When KClO3 (P21/m) is measured, a = 4.657, b = 5.591, c = 7.099 Å (single crystal, single-crystal X-ray diffraction, on the paper's own axes). Calculations on monoclinic KClO3 with HSEsol yield a unit-cell edge length a of 4.610 Å, a lattice constant b of 5.576 Å, a lattice constant c of 7.009 Å and an interaxial angle β of 108.86 °. When MgTe (P63mc) is measured, the band gap is 3.49 eV (β, wurtzite, direct). Calculations on wurtzite MgTe (P63mc) (on the r2SCAN+rVV10 structure) with QSGW with the vertex yield a computed minimum direct band gap of 4.13 eV. Calculations on NH4Cl (#215) with DFT-PBEsol yield a computed VBM–CBM gap of 5.12 eV. In the lab, Cs3Bi2I6Cl3 (P-3m1) shows a = 8.244, c = 10.034 Å (trigonal layered <111> halide perovskite, 300 K, synchrotron powder XRD refinement). Calculations on Cs3Bi2I6Cl3 (#164) with rVV10 yield a unit-cell edge length a of 8.275 Å and a lattice constant c of 9.996 Å. When Mo3Sb7 (Im-3m) is measured, a = 9.568 Å (polycrystal, diffraction). With DFT-PBEsol, we obtain for Ir3Ge7-type Mo3Sb7 a unit-cell edge length a of 9.538 Å. When CaZrO3 (Pnma) is measured, the volume is 12.87 Å³/atom (diffraction). Calculations on orthorhombic CaZrO3 (Pnma) with r²SCANh yield an atomic volume of 12.8 Å3/atom. Calculations on tetradymite-type Sb2Te2Se with r²SCAN+rVV10, corrected for spin-orbit coupling yield an E_f of -0.19 eV per atom. In experiments on Tl2Hg3S4 (C2/c), the volume is 25.07 Å³/atom (293 K, diffraction). Calculations on Tl2Hg3S4 (#15) with vdW-DF-cx yield an atomic volume of 25.1 Å3/atom. Calculations on Cs2Hg3I8 (Cm) (on the r2SCAN+rVV10 structure) with G0W0 from HSE06 yield a computed VBM–CBM gap of 3.49 eV. With BEEF-vdW, we obtain for CaC2 (I4/mmm) a computed VBM–CBM gap of 1.65 eV. With DFT-r2SCAN, we obtain for perovskite YTiO3 a polycrystalline shear modulus G of 83.5 GPa, an isotropic modulus of elasticity E of 219 GPa, a Poisson's ratio (polycrystalline average) of 0.312, a second-order elastic constant C11 of 320 GPa, a second-order elastic constant C12 of 152 GPa and a second-order elastic constant C13 of 163 GPa. With HSE06+D3, we obtain for spinel CdCr2O4 (#227) a highest Γ phonon frequency (with NAC) of 720 1/cm. Experimentally, GaN (P63mc) has a bulk modulus of 193 GPa (hexagonal, isotropic Voigt average from measured single-crystal stiffnesses). Calculations on wurtzite GaN (P63mc) (on the r2SCAN structure) with AFQMC, under hydrostatic pressure (remark: in a supercell of 12 atoms, carried to the infinite crystal by the RPA) yield a B_0 of 196 GPa. In the lab, Sb (R-3m) shows a Debye temperature of 200 K (rhombohedral, 298 K, calorimetric). Calculations on rhombohedral Sb (R-3m) with r²SCANh yield a Debye temperature T_D of 206 K. With revTPSS, we obtain for B20 RuGe (#198) an atomic volume of 14.0 Å3/atom. With PBE0, we obtain for double perovskite Ba2YbTaO6 a computed minimum direct band gap of 5.80 eV. Calculations on MgTe2O5 (Pbcn) with r²SCAN+D4 yield a computed minimum direct band gap of 2.72 eV. When Fe2TiO4 (spinel, Fd-3m) is measured, the bulk modulus is 121 GPa. With DFT-PBE, we obtain for Fe2TiO4 (Imma) a B_0 of 160 GPa. In experiments on LiCl (Fm-3m), the shear modulus is 20.04 GPa (rock salt, 300 K, Hill average of measured single-crystal constants, ultrasonic pulse), the Young's modulus is 47.97 GPa (NaCl structure, polycrystal, 298 K, Voigt-Reuss-Hill average of single-crystal constants, from single-crystal elastic constants), the Poisson's ratio is 0.245 (298 K), the C11 is 49.4 GPa (single crystal, 300 K) and the C12 is 22.8 GPa (NaCl structure, single crystal, 298 K, adiabatic, ultrasonic). Calculations on rocksalt LiCl with r²SCAN+D3 yield a polycrystalline shear modulus G of 26.5 GPa, an isotropic modulus of elasticity E of 64.4 GPa, a Poisson's ratio (polycrystalline average) of 0.213, a second-order elastic constant C11 of 68.5 GPa, a second-order elastic constant C12 of 21.9 GPa and a second-order elastic constant C13 of 21.9 GPa. Calculations on Ca3ZrSi2O9 (#14) with HSE06+D3 yield a computed VBM–CBM gap of 6.47 eV. Measurements on LuN (Fm-3m) find a formation enthalpy of -72.2 kcal/mol, or -1.57 eV/atom (NaCl type). With DFT-HSE06, we obtain for LuN (#225) an E_f of -1.87 eV per atom. Measurements on CsPbI3 (Pnma) find a volume of 47.46 Å³/atom (295 K, diffraction). With revPBE+D3, we obtain for gamma-CsPbI3 (#62) an atomic volume of 47.9 Å3/atom. Experiment gives LuPd3 (Pm-3m) a = 4.029 Å (diffraction). Calculations on L12 LuPd3 with HSE06+D3 yield a unit-cell edge length a of 3.989 Å. When V5Ge3 (I4/mcm) is measured, the formation enthalpy is -331.8 kJ/mol (tetragonal, 298 K). Calculations on V5Ge3 (#140) with vdW-DF-cx yield an E_f of -0.43 eV per atom. Experiment gives Ca4GdO(BO3)3 (Cm) a size of the birefringence of 0.033 (single crystal, at 1064 nm). With DFT-HSE06, we obtain for Ca4GdO(BO3)3 (#8) (r2SCAN+D3 geometry) (remark: on the structure from r²SCAN+D3, of the electrons alone, at long wavelengths) a refr. index of 1.71 and a n_max − n_min of 0.0362. Calculations on Cs2CuCl4 (#62) with optB88-vdW yield a polycrystalline shear modulus G of 5.35 GPa, an isotropic modulus of elasticity E of 14.5 GPa, a Poisson's ratio (polycrystalline average) of 0.352, a second-order elastic constant C11 of 29.0 GPa, a second-order elastic constant C12 of 7.4 GPa and a second-order elastic constant C13 of 13.0 GPa. Calculations on TaCl3 (#12) with DFT-PBEsol yield a net magnetization of 0.00 μB per atom. Calculations on tetragonal Ni3P with DFT-PBE yield a net magnetization of 0.00 μB per atom. Measurements on CsCl (Pm-3m) find a Debye temperature of 174 K (CsCl type, calorimetric). Calculations on alpha-CsCl with PBE0 yield a Debye temperature T_D of 150 K. Experimentally, MgS (Fm-3m) has a zone-centre LO phonon of 430 cm⁻¹ (NaCl type). With revPBE, we obtain for rocksalt MgS a highest Γ phonon frequency (with NAC) of 384 1/cm and a longitudinal optical phonon frequency at the Γ point of 384 1/cm. In the lab, RuO2 (Pa-3) shows a bulk modulus of 399 GPa (cubic Pa-3). With RPBE, we obtain for modified-fluorite RuO2 a B_0 of 260 GPa. In experiments on CrS (phase not stated), the cohesive energy is 824 kJ/mol (heats of formation). With r²SCAN+rVV10, we obtain for CrS (C2/c) a cohesion energy of 4.30 eV per atom.